Simulation summary

YKO2 [R-3m] was studied in DFT (r2SCAN), where its ρ equals 4.15 g/cc, its energy relative to the most stable decomposition products equals -141 meV atom⁻¹ and its atomisation energy per atom equals 5.68 eV atom⁻¹. Within vdW-DF3-opt2, AlBiO3 [Cm] is found to have a ΔH_f of -2.3 eV atom⁻¹. Within r2SCAN+U, Fe2KF6 [P4/nmm] is found to have a ΔH_f of -2.7 eV atom⁻¹. BaMnSi2O6 [Fdd2] was studied in r2SCAN+U, where its largest site-resolved magnetic moment equals 3.98 μB, its magnetic polarization J equals 0.00 T and its ferromagnetic stabilization energy relative to the lowest competing magnetic order equals -1 meV per magnetic atom. dehydroxylated pyrophyllite (Al2Si4O11) [P-1] was studied in hybrid DFT (HSE06), where its calculated energy band gap equals 6.1 eV. Nb2SiB [R-3m] was studied in DFT (PBE), where its ρ equals 6.39 g/cc, its energy relative to the most stable decomposition products equals 306 meV atom⁻¹, its atomisation energy per atom equals 6.62 eV atom⁻¹ and its Fermi-level density of states equals 0.41 per eV per atom. V2K2Br5F [Pmn21] was studied in DFT (r2SCAN), where its ρ equals 3.55 g/cc, its energy relative to the most stable decomposition products equals 37 meV atom⁻¹ and its atomisation energy per atom equals 3.66 eV atom⁻¹. AlIrMg [Fdd2] was studied in DFT (r2SCAN), where its ρ equals 9.08 g/cc, its atomisation energy per atom equals 4.72 eV atom⁻¹ and its Fermi-level density of states equals 0.12 per eV per atom. CaLa6Zr6F44 [R3] was studied in PBE0, where its volume equals 20 Å³ per atom. MnNbO3F [Cc] was studied in a learned potential, on a structure that the potential relaxed and DFT didn't, where its V_MLIP (MLIP-relaxed geometry, not DFT-relaxed) equals 12.12 Å³ per atom, its energy of formation ΔE_f from a machine-learned interatomic potential at the geometry optimized with that potential rather than DFT equals -2.773 eV atom⁻¹ and its MLP-predicted formation energy with respect to competing phases for a structure relaxed by the MLP only, without DFT equals 50 meV atom⁻¹. Mn2TaK3P4 [Cm] was studied in r2SCAN+rVV10, where its magnetization M equals 0.0 Bohr magnetons per atom. In the lab, KCrS2O8 (P-3) shows a saturation moment per atom of 0.25 μB (powder, 1.8 K, magnetisation against field). KCrS2O8 [P-3] was studied in r2SCAN+U (remark: the magnetic order is undecided), where its magnetization M equals 0.2 Bohr magnetons per atom. Within hybrid DFT (HSE06), SbO2F [Cmc21] is found to have a calculated energy band gap of 3.6 eV. Within DFT (r2SCAN), NbHfGe [I4/mmm] is found to have a ΔH_f of -0.7 eV atom⁻¹. Sm5Ge3C [P63/mcm] was studied in the free ion's multiplets, where its effective paramagnetic moment μ_eff of the isolated f-electron ion at room temperature equals 1.6 μB. When Zr3N4 (I-43d) is measured, the bulk modulus is 219 GPa (cubic (c-Zr3N4)). Within DFT (PBE), c-Zr3N4 [I-43d] is found to have a bulk modulus K of 190 GPa. CeRbSe2 [R-3m] was studied in r2SCAN+rVV10, where its largest site-resolved magnetic moment equals 1.01 μB, its magnetic polarization J equals 0.00 T and its ferromagnetic stabilization energy relative to the lowest competing magnetic order equals 0.0 meV per magnetic atom. Within DFT (PBE), CaZnF4 [I41/a] is found to have a ΔH_f of -3.1 eV atom⁻¹. NbLa3Sb5 [P-62m] was studied in DFT (r2SCAN), where its volume equals 28 Å³ per atom. Within hybrid DFT (HSE06), Hg3AsO4Br [P213] is found to have a calculated energy band gap of 3.0 eV. Hf2CrMn2N5 [R-3m] was studied in r2SCAN+rVV10, where its ρ equals 8.52 g/cc, its energy relative to the most stable decomposition products equals 44 meV atom⁻¹ and its atomisation energy per atom equals 6.07 eV atom⁻¹. Within DFT (r2SCAN), Na3OsO6H2 [P21/m] is found to have a magnetization M of 0.0 Bohr magnetons per atom. OsOF3 [Cc] was studied in r2SCAN+rVV10, where its volume equals 12 Å³ per atom. Within DFT (PBE), BaAg2SiTe4 [I222] is found to have a ρ of 5.60 g/cc, an atomisation energy per atom of 3.18 eV atom⁻¹ and a Fermi-level density of states of 0.02 per eV per atom.